According to DFT (PBE), Mn2NiSn (space group Ama2) has a unit-cell edge length a of 4.267 Å, a cell length b of 9.382 Å, a lattice constant c of 5.571 Å, a mass density of 8.557 g/cc and an avg. NN distance rNN of 2.509 Å.
At the r2SCAN meta-GGA level, rutile TiO2 (space group #136) (under uniaxial strain of -2.4% in the [001] direction, other dimensions fixed) (remark: doubtful) shows an effective mass of electrons of 0.83 m_0. In the lab, unstrained TiO2 (anatase, I41/amd) shows an electron mass of 1 m_e (smallest effective mass, slightly oxygen-deficient).
According to DFT (PBE), MnP-type NiSi (space group Pnma) has a V/N of 12.2 Å³ per atom. Measurements on it find a volume of 12.15 Å³/atom (diffraction).
According to DFT (PBE), Bi3AsS3 (space group #160) (remark: doubtful: it includes the strain energy of another functional's geometry) has an E_f of -0.08 eV atom⁻¹.
At the PBE0@PBE level, Ba2SrZr2SnO9 (space group P3m1) shows a calculated energy gap of 6.51 eV.
According to r2SCAN meta-GGA, MoMnO3F2 (space group #63) has a largest local spin magnetic moment μ_spin of 4.580 μ_B.
According to PET-MAD-S 1.6 (machine-learned potential), Al2ScLaO6 (space group #123) (at 10 GPa) has a V/N of 9.7 Å³ per atom.
According to MACE-MPA-0 (machine-learned potential), PtCu4Co3 (space group #156) (biaxial ε∥ = +0.8%, (0001) plane) has a V/N of 12.4 Å³ per atom.
At the RPBE level, GaSb (space group #221) shows an E_f of 0.15 eV atom⁻¹. When GaSb (zincblende, F-43m) is measured, the formation enthalpy is -44 kJ/mol (298 K).
According to DFT-LDA, Mn6AuZnN2 (space group P4/mmm) has a mass density of 9.799 g/cc, an avg. NN distance rNN of 2.018 Å, a unit-cell edge length a of 3.727 Å, a lattice constant c of 7.562 Å and a mean Au-site bond distance (CN = 12) of 2.711 Å.
At the HSE06@PBE level, Zn2SSe (space group #156) shows a calculated energy gap of 2.51 eV.
According to MACE-MPA-0 (machine-learned potential), Mg2HgSSe2 (space group #44) (remark: without LO-TO splitting) has a highest Γ-point phonon frequency of 310 cm⁻¹.